First-principles data

Er1 Ho5 N6 in C2/m by HSE06 (remark: 4f levels left out) => calculated band gap 0.90 eV
TlSmW2O8 in C2/c by GW (G0W0@r²SCAN) (remark: 4f levels left out) => calculated band gap 5.26 eV
K3 Na1 O6 Os1 in R-3c by HSE06 => calculated band gap 2.63 eV
Bi1 Ga2 Ir1 O8 in Cmmm by HSE06 => calculated band gap 1.69 eV
K2ErTmTe4 in P2/m by r²SCAN+rVV10 (remark: 4f levels left out) => calculated band gap 1.59 eV
brannerite-type CdV2O6 by HSE06 => calculated band gap 3.69 eV
Tl3Nd2ErSe6 in C2/m by r²SCAN+rVV10 (remark: 4f levels left out) => calculated band gap 1.36 eV
Fe1 O8 P2 Tl1 in C2/m by HSE06 => calculated band gap 3.31 eV
As2 Cu1 O7 Zn1 in P21/c by HSE06 => calculated band gap 4.22 eV
Fr1 Gd1 O8 W2 in C2/c by r²SCAN+U => calculated band gap 3.99 eV
O6 Sb2 Zn1 in P-31m by HSE06 => calculated band gap 3.47 eV; vs experimental value: O6 Sb2 Zn1 (tri-rutile, P42/mnm): band gap 3.38 eV (single crystal, optical absorption)
Cu1 Ga1 Rh1 Sc1 in F-43m by r2SCAN => calculated band gap 0.00 eV
C5H9BrI5N5O in P-1 by r²SCAN+rVV10 => calculated band gap 2.06 eV
Co6 Mo1 W1 in Pmm2 by r2SCAN => calculated band gap 0.00 eV
C7H2NBr2Cl in P21/m by HSE06 => calculated band gap 4.02 eV
BaInMoF6 in P-3 by r²SCAN+U => calculated band gap 2.61 eV